Computed values

compound  space group  case  experimental value  functional  remark  result
Cd<sub>4</sub>NaAs<sub>3</sub>  R-3m, rhombohedral  -  volume 24.12 Å³/atom (200 K, diffraction)  PET-OMAD-S (machine-learned potential)  -  volume 23.9 Å³/atom
cubic lead titanium oxide  Pm-3m, cubic  -  -  PBEsol+U  -  energy relative to the R3m structure 6.47 meV/atom
simple cubic arsenic  -  -  -  DFT (PBE)  -  mean Fermi velocity 16.60 10⁵ m/s
iridium  Im-3m, cubic  -  -  LAK  doubtful  energy relative to the fcc structure 466.9 meV/atom
NiAs-type NiBi  P63/mmc  -  -  AM05  -  lowest optical phonon at the zone centre (negative if imaginary) 95.43 cm⁻¹
Bi<sub>5</sub>Hf<sub>3</sub>La  P-62m, hexagonal  -  -  DFT (PBE)  -  formation energy 0.27 eV/atom
In<sub>2</sub>Zr<sub>3</sub>Sr<sub>3</sub>C<sub>2</sub>  P-4m2, tetragonal  -  -  rev-vdW-DF2  -  volume 23.9 Å³/atom
H<sub>4</sub>NF Ih  -  under biaxial strain of +1% in the (0001) plane, other dimensions fixed  -  DFT-LDA  -  electron effective mass 0.62 m_e
CuPt-ordered In<sub>0.5</sub>Ga<sub>0.5</sub>P  R3m, rhombohedral  under biaxial strain of -2.4% in the (10-10) plane  -  GFN1-xTB (tight binding)  -  volume 23.4 Å³/atom
NbLiSO  Pmm2, orthorhombic  uniaxial strain ε = -2.4% along [100]  -  DFT (PBE)  -  lattice constant a 3.136 Å; lattice constant b 3.725 Å; lattice constant c 5.191 Å; density 4.050 g/cm³; mean distance to the nearest neighbour 2.073 Å; shortest distance from S to its first shell of neighbours 2.387 Å
PbFCl-type zirconium oxide sulfide  -  under biaxial strain of -1.5% in the (001) plane  -  DFT-LDA  -  hole mass (harmonic mean over directions) 0.454 m_e; energy relative to the unstrained cell 7.115 meV/atom; mean in-plane stress, positive in tension -5.923 GPa
SnInAuO<sub>4</sub>  Pmc2<sub>1</sub>, orthorhombic  -  -  SevenNet-l3i5 (machine-learned potential)  -  lowest optical phonon at the zone centre (negative if imaginary) -107.1 cm⁻¹